Computed values

Be2CaAs2 in P-3m1
functional: r²SCAN
net spin moment: 0.00 μB per atom

HfYbF6 in Fm-3m
functional: r²SCAN
volume per atom: 19.8 Å³ per atom

InTlO2F2 in F222
functional: r²SCAN
formation energy: -1.84 eV/atom

h-zirconium ruthenium phosphide
functional: r²SCAN
formation energy: -1.20 eV/atom

AlCe2B9 in Cmmm
functional: r²SCAN
theoretical density: 4.80 g/cm³
energy relative to the most stable decomposition products: 32 meV per atom
atomisation energy per atom: 6.16 eV/atom
density of states at the Fermi level: 0.31 per eV per atom

tripotassium vanadate in Pmn2_1
functional: GGA-PBE
volume per atom: 20.9 Å³ per atom
experiment: K3VO4 (I-42m): volume = 17.82 Å³/atom (diffraction)

Nb2Ni2In in P42/mnm, no spin
functional: r²SCAN
volume per atom: 15.3 Å³ per atom

Fe6As2P in Amm2
functional: r²SCAN
theoretical density: 7.54 g/cm³
energy relative to the most stable decomposition products: 65 meV per atom
atomisation energy per atom: 4.23 eV/atom
density of states at the Fermi level: 0.39 per eV per atom

FrCu2VS4 in Ama2
functional: r2SCAN+rVV10
formation energy: -0.98 eV/atom

titanium(III) oxychloride in Pmmn
functional: r2SCAN+U+rVV10
theoretical density: 3.21 g/cm³
energy relative to the most stable decomposition products: -58 meV per atom
experiment: density = 3.14 g/cm³ (orthorhombic)

Fe3VO6 in P-1
functional: r2SCAN+U
theoretical density: 4.70 g/cm³
energy relative to the most stable decomposition products: 46 meV per atom

Au2RhMg3Ho3 in P-62m
functional: GGA-PBE
theoretical density: 8.90 g/cm³
energy relative to the most stable decomposition products: 21 meV per atom
density of states at the Fermi level: 0.92 per eV per atom